DFT results

rhombohedral Mn2CrSnS6 (space group R3, #146) by HISS → maximum site-projected spin moment 4.408 μ_B
Ru4Co4Si3Ge (space group Pm) by HSE06 hybrid DFT → calculated band gap 0.0 eV
trigonal HgPbF6 (space group P-3, #147) by SevenNet-0 (machine-learned potential) → compression modulus 10 GPa
C12H12P2S2 (space group P-1), at 3 GPa by rVV10 → CBM effective mass 1.21 m_0
tetragonal Pd4Zn3Al (space group I4/mmm, #139) by BLYP → DOS within ~0.2 eV of EF 0.367 states/eV per atom
trigonal AlB2N2As (space group P3m1, #156) by PET-MAD-S 1.6 (machine-learned potential) → compression modulus 186 GPa
tetragonal Ba2CoLiN (space group P4/mmm, #123), using the Ba2CoAgN cell parameters by HSE06 hybrid DFT → magnetic moment per atom 0.0 Bohr magnetons per atom
tetragonal Sc2NiGa (space group P4/mmm, #123) by GGA-PBEsol (remark: doubtful: differences from other cells or methods may come from unequal k-meshes, smearings or other settings) → compression modulus 100 GPa
tetragonal Ba2ZrO2Se2 (space group I4/mmm, #139) by GGA-PBEsol (remark: without LO-TO splitting) → highest Γ-point phonon frequency 345 cm⁻¹
orthorhombic HfSiGe2 (space group Amm2, #38) by PET-OMat-S (machine-learned potential) → cell volume per atom 22 A^3/atom
Pd2BiTe (space group P-6m2), +2.4% uniaxial strain along [1-100] by r2SCAN meta-GGA → calculated band gap 0.0 eV
trigonal Ge3S4Te2 (space group P3m1, #156), biaxially strained by +1% in the (0001) plane, cell otherwise fixed by r²SCAN+rVV10 → DOS within ~0.2 eV of EF 0.498 states/eV per atom
orthorhombic InCo2AsP (space group Fmm2, #42) by HSE06 hybrid DFT → formation enthalpy 0.1 eV per atom
monoclinic nitrogen (space group C2/m, #12) by rev-vdW-DF2 → calculated band gap 6.9 eV [observed: N2 (Pa-3): optical gap 8.5 eV (film, 6 K, VUV absorption)]
triclinic CaBaP2Te3Se3 (space group P1, #1) by DFT-LDA → calculated minimum direct energy gap 1.269 eV
orthorhombic Mn4CuPdNi2 (space group Cmmm, #65), at 10 GPa by PBEsol+DMFT → calculated band gap 0.0 eV
orthorhombic Sr2CuF6 (space group Cmce, #64), under uniaxial strain of +0.5% in the [100] direction by r2SCAN meta-GGA → distance from Cu to its farthest first-shell neighbor 1.894 Å, mean transverse normal strain -0.173 %
Ca3Ga3Si2SbO14 (space group P321), +3% biaxial strain in the (0001) plane, other dimensions held by HSE06 hybrid DFT → CBM effective mass 0.43 m_0
ScAl2CNO (space group R-3m) by HSE06 hybrid DFT → calculated minimum direct energy gap 1.933 eV
rhombohedral CrCl3 (space group R-3) by rev-vdW-DF2 (remark: doubtful) → harmonic average of the effective mass of holes over crystal directions 2.844 m_0
triclinic PdS2Br6 (space group P-1, #2) by SCAN+rVV10 → formation enthalpy -0.4 eV per atom
CoMn2VO6 (space group P1), on the lattice of CoMn2NbO6 by GGA-PBEsol → DOS within ~0.2 eV of EF 0.481 states/eV per atom, spin polarization ratio near the Fermi energy -96.01 %, maximum site-projected spin moment 3.439 μ_B
tetragonal SnC9Si2 (space group P-4m2, #115) by GGA-PBEsol → DOS within ~0.4 eV of EF 0.102 states/eV per atom
tetragonal AgZnNbO4 (space group I-4, #82), ε_biax = +1.5% in the (001) plane by r2SCAN meta-GGA → CBM effective mass 0.61 m_0
SbSeCl (space group Pm) by HISS+SOC → calculated band gap 1.3 eV
orthorhombic HfNb2N (space group Cmc2_1, #36) by r2SCAN meta-GGA → cell volume per atom 16 A^3/atom
Zn3Al2S5Se (space group R3) by r2SCAN meta-GGA → calculated minimum direct energy gap 2.957 eV
rhombohedral perovskite lanthanum chromite by GGA-PBEsol → formation enthalpy -2.9 eV per atom [observed: LaCrO3 (Pnma): formation enthalpy -1536 kJ/mol (298.15 K, from solid-state cell emf measured at 875-1175 K)]
rhombohedral Co2RhAl4 (space group R-3m, #166) by DFT-LDA → DOS within ~0.2 eV of EF 0.608 states/eV per atom
tetragonal BaLa2Nb2O9 (space group I4/mmm, #139) by DD-RSH-CAM → calculated minimum direct energy gap 3.776 eV, median optical excitation energy 10.15 eV
B1 yttrium arsenide by HSE06 hybrid DFT → calculated band gap 0.0 eV
L12 NbCo3 (space group Pm-3m), +1.6% uniaxial strain along [001], other dimensions held by r2SCAN meta-GGA → avg. NN distance rNN 2.546 Å, min. Nb–1NN distance 2.546 Å, distance from Nb to its farthest first-shell neighbor 2.567 Å